In₄BSb₅ (space group R3m, no. 160) by vdW-DF → mean atomic volume 35.3 Å³ per atom
TiTaN₂ (space group P3̄m1, no. 164) by PET-OMat-S (machine-learned potential) → B_0 279 GPa
PtIr₃ (space group P2/m, no. 10) by DFT-PBE → N(E) within ~0.2 eV of E_F 1.301 states/eV per atom, mean carrier speed at the Fermi energy 4.659 10⁵ m/s
defect chalcopyrite CdGa₂S₄ (space group I4̄, no. 82) by DFT-r2SCAN → calculated E_g 2.57 eV [lab value: band gap = 3.44 eV]
In₅P₄As (space group Imm2, no. 44), +3% [010] uniaxial strain, lateral dimensions fixed by PBE+D4 → elastic strain energy 7.915 meV/atom, uniaxial stress σ (positive in tension) 3.076 GPa
YScN₂ (space group P4/mmm, no. 123) by DFT-PBEsol (remark: without LO-TO splitting) → ω_max(Γ) 525 1/cm
B2 MgAg (space group Pm3̄m, no. 221), -1.5% uniaxial strain parallel to [110] by PBE+SOC → lowest zone-centre optic mode frequency (negative when imaginary) 205.2 1/cm
Fe2PtCo9 (space group P4/mmm) by MACE-MPA-0 (machine-learned potential) (remark: without LO-TO splitting) → ω_max(Γ) 215 1/cm